Calculated properties

crystal	space group	system	theory	remark	result	observed
tetragonal LaPdMnGe2	No. 119	-	PBEsol+DMFT	-	long-time d-shell moment in the paramagnet (maximum over sites) 3.511 Bohr magnetons; maximum instantaneous local moment of a d shell 3.665 Bohr magnetons	-
orthorhombic MoAu5	No. 65	-	r²SCAN	not the ground state	ΔHf 0.23 eV/atom	-
BaIrAsO6	P312	-	SOGGA	-	lowest ω_opt(Γ) (< 0 if imaginary) 87.92 cm⁻¹	-
tetragonal LiCuInAlTe4	No. 82	-	optB88-vdW	-	average volume per atom 30.8 A^3/atom	-
bcc elemental lithium	-	under uniaxial strain of -2.4% in the [001] direction	rev-vdW-DF2	-	average volume per atom 20.2 A^3/atom	unstrained Li (Im-3m): volume 21.61 Å³/atom (293 K, diffraction)
Cd3TiRh4	P4/mmm	-	PET-OMat-S (machine-learned potential)	-	elastic modulus C44 76.15 GPa; VRH Poisson's ratio 0.338; vL (polycrystal) 4.648 km s⁻¹; polycrystalline transverse sound velocity 2.298 km s⁻¹; θD from the mean sound velocity 302.9 K	-
monoclinic Cd6TeS4Se	No. 8	-	r²SCAN	-	εs 9.6	-
tetragonal Cs2AsF5	No. 107	-	LDA	doubtful	directionally averaged hole effective mass (harmonic mean) 5.952 m_0	-